Calculated properties

GeSi3 (space group P-4m2), +0.8% uniaxial strain along [100] by r²SCAN-L => atomic volume 21 Å³/atom
InAl7N5As3 (space group Pm) by HSE06 hybrid DFT => formation energy from the elements -0.6 eV/atom
P3Cl (space group Cmc21) by DFT-LDA => atomic volume 19 Å³/atom
Ba2Sc2O5 (space group P4/mmm) by MACE-MPA-0+D3(BJ) (machine-learned potential) => atomic volume 16 Å³/atom
ordered Ta0.5Nb2.5Ir (space group I4/mmm) by HSE06 hybrid DFT => calculated bandgap energy 0.0 eV
Li2SiF6 (space group P-31m) by vdW-DF2 => Voigt–Reuss–Hill shear modulus 44.18 GPa, polycrystalline Young's modulus (Hill) 109.4 GPa, stiffness matrix element C11 122.7 GPa, stiffness matrix element C12 35.65 GPa, stiffness matrix element C13 37.12 GPa
MgCd3S2Te2 (space group Cm) by DFT (PBEsol) => Voigt–Reuss–Hill shear modulus 15.29 GPa, polycrystalline Young's modulus (Hill) 41.47 GPa, ν_VRH 0.356, longitudinal sound speed in the polycrystalline material 3.716 km/s, polycrystalline shear wave velocity 1.756 km/s
LaBr2Cl (space group Cmcm) by HSE06 hybrid DFT => formation energy from the elements -2.4 eV/atom
ordered Rb0.5Cs0.25K0.25AgSe (space group C2/m) by PET-OMat-S (machine-learned potential) => atomic volume 31 Å³/atom
In2SrF4 (space group I4/mmm) by vdW-DF2 => atomic volume 21 Å³/atom
Co8Al3C (space group P422), at the lattice parameters of W8Al3C by DFT (PBEsol) => magnetization M 0.9 μB/atom
Sn3NO4F3 (space group R3) by DFT-LDA => me* 1.68 m_0
Cs2Au2Zn2TeSe3 (space group Cm) by DFT (PBEsol) => average high-frequency dielectric constant 6.451, direction-averaged n(0) 2.540
zinc-blende MgSe (space group F-43m), +3% biaxial strain parallel to (110), zero out-of-plane strain by DD-r²SCANH => calculated bandgap energy 4.1 eV; vs measured: unstrained MgSe (zinc blende, F-43m): band gap = 4.05 eV (300 K)
KZrF5 (space group Immm) by BLYP+U => atomic volume 22 Å³/atom; vs measured: KZrF5 (P-1): volume = 13.64 Å³/atom (293 K, diffraction)
LaCo2NiCu2 (space group Cccm) by PBEsol+DMFT => largest lasting magnetic moment of any d shell in the paramagnetic regime 0.969 μB, largest instantaneous d-shell magnetic moment 1.634 μB, quasiparticle mass enhancement factor m*/mb 2.874